Simulation summary

Within MACE-MPA-0 (machine-learned potential), Zn2SiO4 [I-42m] is found to have a lowest optical phonon at the zone centre (negative if imaginary) of 132.6 cm⁻¹.
Within r²SCAN+rVV10, trigonal Mo$_{3}$TiSe$_{2}$Te$_{6}$ [P3m1] (+2% strain along the [1$\bar{1}$00] axis, no transverse cell relaxation) is found to have a lowest optical phonon at the zone centre (negative if imaginary) of 13.48 cm⁻¹.
Experimentally, unstrained NiSi2 (Fm-3m) has a resistivity of 50 μΩ cm (approximate) and a resistivity of 50 μΩ cm (approximate value, silicide formed at 750 C). Within DFT (r2SCAN), CaF2-type nickel disilicide ((001)-plane biaxial strain: +1%) is found to have a lowest optical phonon at the zone centre (negative if imaginary) of 312.0 cm⁻¹, a resistivity from phonons at 300 K (in the basal plane) of 11.26 μΩ cm, a resistivity from phonons at 300 K (along c) of 12.13 μΩ cm, an electron-phonon coupling constant λ of 0.278 and an electrons' mean free path at 300 K of 13.87 nm.
Within DFT (r2SCAN), W3Fe5 [P4/mmm] (at 4.5 GPa) is found to have a lowest optical phonon at the zone centre (negative if imaginary) of 83.94 cm⁻¹.
cubic RhRuZrSc [F$\bar{4}$3m] was studied in DFT-PBEsol, where its lowest optical phonon at the zone centre (negative if imaginary) equals 169.0 cm⁻¹, its electron-phonon coupling constant λ equals 0.173 and its electrons' mean free path at 300 K equals 20.54 nm.
Within DFT-PBEsol, rhombohedral CdPt$_{4}$ [R$\bar{3}$m] is found to have a lowest optical phonon at the zone centre (negative if imaginary) of 40.30 cm⁻¹.
Experiment gives WS2 (P63/mmc) at ambient pressure a thermal conductivity of 53 W/(m K) (bilayer), a thermal conductivity of 124 W/(m K) (in the basal plane, 295 K) and a thermal conductivity of 2.9 W/(m K) (along c, 295 K, frequency-domain thermoreflectance). tungstenite (tungsten disulfide) [P6$_{3}$/mmc] (external pressure of 6 GPa) was studied in rev-vdW-DF2, where its lowest optical phonon at the zone centre (negative if imaginary) equals 41.37 cm⁻¹, its mean lattice thermal conductivity at 300 K equals 131.6 W/(m K), its lattice thermal conductivity across the c axis at 300 K equals 190.1 W/(m K), its lattice thermal conductivity along the c axis at 300 K equals 14.59 W/(m K) and its mean lattice thermal conductivity at 300 K with a single isotope of each element equals 190.5 W/(m K).
Within PET-MAD-S 1.6 (machine-learned potential), tetragonal Ga$_{2}$Y$_{4}$N [I4/mmm] is found to have a lowest optical phonon at the zone centre (negative if imaginary) of 79.50 cm⁻¹.
Within DFT (r2SCAN), hexagonal LaAgO$_{2}$ [P6$_{3}$/mmc] is found to have a lowest optical phonon at the zone centre (negative if imaginary) of -49.23 cm⁻¹, a mean electronic relative permittivity of 5.183, a long-wavelength refractive index (mean over directions) of 2.277 and a birefringence (extraordinary less ordinary index) of -0.104.
Within PET-MAD-S 1.6 (machine-learned potential), rhombohedral LaCsTe$_{2}$ [R$\bar{3}$m] is found to have a lowest optical phonon at the zone centre (negative if imaginary) of 53.31 cm⁻¹, a mean lattice thermal conductivity at 300 K of 1.507 W/(m K), a lattice thermal conductivity across the c axis at 300 K of 1.601 W/(m K), a lattice thermal conductivity along the c axis at 300 K of 1.319 W/(m K) and a mean lattice thermal conductivity at 300 K with a single isotope of each element of 1.513 W/(m K).
tetragonal AuAgTi$_{4}$Zr$_{6}$ [I4/mmm] was studied in DFT-PBEsol, where its lowest optical phonon at the zone centre (negative if imaginary) equals 70.43 cm⁻¹.
orthorhombic ZnCdMg$_{2}$Te$_{4}$ [Pmm2] was studied in r²SCAN+D3(BJ)-ATM, where its lowest optical phonon at the zone centre (negative if imaginary) equals 35.75 cm⁻¹, its mean electronic relative permittivity equals 6.171 and its long-wavelength refractive index (mean over directions) equals 2.484.
PbB2SnO6 [R-3] was studied in hybrid DFT (HSE06), where its lowest optical phonon at the zone centre (negative if imaginary) equals 80.10 cm⁻¹.
Within DFT (LDA), rhombohedral SnPb$_{3}$O$_{6}$ [R$\bar{3}$] (external pressure of 1.5 GPa) is found to have a lowest optical phonon at the zone centre (negative if imaginary) of 70.19 cm⁻¹.
monoclinic Lu$_{2}$Hf$_{2}$O$_{7}$ (lutetium hafnate) [C2/m] (cell parameters taken from La$_{2}$Hf$_{2}$O$_{7}$) was studied in DFT-PBEsol, where its lowest optical phonon at the zone centre (negative if imaginary) equals 78.30 cm⁻¹.
Within EAM (force field), tetragonal Pt$_{6}$MoAl [P4/mmm] is found to have a lowest optical phonon at the zone centre (negative if imaginary) of 68.72 cm⁻¹.